SrPbSe2 (R-3m) was studied in LDA, where its elastic constant C13 equals 42.53 GPa, its elastic constant C33 equals 80.67 GPa, its elastic constant C44 equals 46.48 GPa, its Poisson's ratio (Hill average) equals 0.267, its longitudinal speed of sound in a polycrystal equals 3.782 km/s and its transverse speed of sound in a polycrystal equals 2.132 km/s.

Within r2SCAN, NaCuSe (P4/nmm) (uniaxial strain ∥ [110]: +2%) is found to have a lowest optical phonon at the zone centre (negative if imaginary) of 41.70 cm⁻¹.

Within revPBE, D03 Fe3Ga (spins antiparallel between neighbouring (110) planes) is found to have a density of states within about 0.4 eV of the Fermi level of 1.164 states/eV per atom, a largest spin moment on one atom of 2.318 μB and an energy relative to the ferromagnetic start of 137.8 meV per Fe atom. When Fe3Ga (Fm-3m) is measured, the ordered moment is 2.5 μB (for Fe).

Within PBEsol, Mg4Ir10CoNiB4 (P4/m) (-1.2% (001) biaxial strain) is found to have a density of states within about 0.4 eV of the Fermi level of 0.596 states/eV per atom, a spin polarisation near the Fermi level of -11.46 %, a largest spin moment on one atom of 1.724 μB, an energy relative to the unstrained cell of 5.282 meV/atom and a mean in-plane stress, positive in tension of -5.701 GPa.

ZnGaAlO4 (Imma) ((100) biaxial strain, ε∥ = +4.5%, ε⊥ = 0) was studied in r2SCAN, where its mean distance to the nearest neighbour equals 1.985 Å, its shortest distance from O to its first shell of neighbours equals 1.956 Å and its longest distance from O to its first shell of neighbours equals 2.076 Å.

Within PW91, InGaAl2N4 (Pm) is found to have a computed band gap of 1.69 eV.

Within PBE, Ru2CoSn (Fm-3m) is found to have a net magnetic moment of 0.66 μB/atom.

Ga4AlP4As (Imm2) was studied in PBEsol, where its formation energy equals -0.41 eV/atom.

CoPtNi2Si4 (Pm) (-1% (001) biaxial strain) was studied in SevenNet-l3i5 (machine-learned potential), where its volume equals 12.7 Å³/atom.

Within WC, ZrMoGeSi3 (Amm2) is found to have a computed band gap of 0.00 eV.

Within PET-OMAD-S (machine-learned potential), KAg2TaS4 (I-42m) (remark: doubtful: it relaxed to a cell whose proportions differ from the given one's by over 8%; without LO-TO splitting) is found to have a highest zone-center phonon frequency of 421 cm-1.

NiPt2 (Fm-3m) was studied in PBEsol (remark: without LO-TO splitting), where its highest zone-center phonon frequency equals 277 cm-1.